First-principles data

We ran r2SCAN+rVV10 on Ge$_{3}$TeI$_{2}$Br$_{2}$ (C2, no. 5) (remark: without LO-TO splitting) and found that its top zone-centre optical mode is 201 cm⁻¹.
We ran r2SCAN meta-GGA on Ba$_{2}$LaSbO$_{6}$ (R$\bar{3}$, no. 148) (remark: without LO-TO splitting) and found that its top zone-centre optical mode is 721 cm⁻¹.
We ran r2SCAN+D4 on BPS4 (I222) (remark: without LO-TO splitting) and found that its top zone-centre optical mode is 735 cm⁻¹.
When Rb$_{2}$Na$_{3}$Nb$_{5}$O$_{15}$ (R3c, no. 161) is calculated with r2SCAN+rVV10 (remark: without LO-TO splitting), the top zone-centre optical mode is 915 cm⁻¹.
We ran r2SCAN+rVV10 on Ba$_{2}$ZnSi$_{2}$O$_{7}$ (C2/c, no. 15) (remark: without LO-TO splitting) and found that its top zone-centre optical mode is 988 cm⁻¹.
When gold(I) nitride (Pm$\bar{3}$m, no. 221) is calculated with r2SCAN meta-GGA (remark: without LO-TO splitting), the top zone-centre optical mode is 440 cm⁻¹.
We ran r2SCAN+rVV10 on NaZn2Cl5 (P21) (remark: without LO-TO splitting) and found that its top zone-centre optical mode is 334 cm⁻¹.
We ran r2SCAN meta-GGA on Ca$_{7}$Mg$_{5}$Te$_{4}$O$_{24}$ (P2, no. 3) (remark: without LO-TO splitting) and found that its top zone-centre optical mode is 761 cm⁻¹.
We ran HSE06 hybrid DFT on Li$_{3}$ClF$_{6}$ (Cmmm, no. 65) (remark: without LO-TO splitting) and found that its top zone-centre optical mode is 718 cm⁻¹.
When lithium iodide (P6$_{3}$mc, no. 186) is calculated with r2SCAN+rVV10 (remark: without LO-TO splitting), the top zone-centre optical mode is 313 cm⁻¹. As measured, LiI (Fm-3m) has a highest zone-centre phonon of 144 cm⁻¹ (film, far-infrared transmission).
We ran r2SCAN meta-GGA on TaO$_{2}$(OCN) (Pc, no. 7) (remark: without LO-TO splitting) and found that its top zone-centre optical mode is 2289 cm⁻¹.
We ran r2SCAN meta-GGA on LiSbTeO6 (P312) (remark: without LO-TO splitting) and found that its top zone-centre optical mode is 681 cm⁻¹.
We ran r2SCAN+D4 on LiBiSeBr$_{2}$ (Cmcm, no. 63) (remark: without LO-TO splitting) and found that its top zone-centre optical mode is 421 cm⁻¹.
When lithium hexafluoroaluminate (R$\bar{3}$, no. 148) is calculated with DFT (PBEsol) (remark: without LO-TO splitting), the top zone-centre optical mode is 580 cm⁻¹.
We ran r2SCAN meta-GGA on Sr2LuSbO6 (Fm-3m) (remark: without LO-TO splitting) and found that its top zone-centre optical mode is 821 cm⁻¹.
When BeBrCl (C2/m) is calculated with PBE+D3 (remark: without LO-TO splitting), the top zone-centre optical mode is 642 cm⁻¹.
When ZrTi$_{2}$S$_{6}$ (R$\bar{3}$, no. 148) is calculated with r2SCAN+rVV10 (remark: without LO-TO splitting), the top zone-centre optical mode is 360 cm⁻¹.
We ran r2SCAN+rVV10 on CLYC (P$\bar{3}$m1, no. 164) (remark: without LO-TO splitting) and found that its top zone-centre optical mode is 384 cm⁻¹.
When Li$_{2}$ZrTe$_{3}$ (C2/m, no. 12) is calculated with r2SCAN meta-GGA (remark: without LO-TO splitting), the top zone-centre optical mode is 251 cm⁻¹.
We ran r2SCAN+rVV10 on TlCuHfS$_{3}$ (Cmcm, no. 63) (remark: without LO-TO splitting) and found that its top zone-centre optical mode is 353 cm⁻¹.
When Cs$_{2}$BaF$_{4}$ (Cmmm, no. 65) is calculated with r2SCAN meta-GGA (remark: without LO-TO splitting), the top zone-centre optical mode is 284 cm⁻¹.
We ran r2SCAN+rVV10 on potassium chromate (Pnma, no. 62) (remark: without LO-TO splitting) and found that its top zone-centre optical mode is 983 cm⁻¹.
When Sr$_{2}$BrCl$_{3}$ (Pn$\bar{3}$m, no. 224) is calculated with r2SCAN+rVV10 (remark: without LO-TO splitting), the top zone-centre optical mode is 194 cm⁻¹.
We ran r2SCAN meta-GGA on antiperovskite Mg$_{3}$SbN (remark: without LO-TO splitting) and found that its top zone-centre optical mode is 458 cm⁻¹.